Cu2CoO3 (Pmmn): calculated and measured properties

Volume
- calculated, r2SCAN+U: 10.14 Å³/atom
- calculated, PBE+U: 10.72 Å³/atom
- calculated, r2SCAN+U+rVV10: 9.95 Å³/atom
- calculated, DFT-r2SCAN: 10.06 Å³/atom
- lab: 9.98 Å³/atom (diffraction)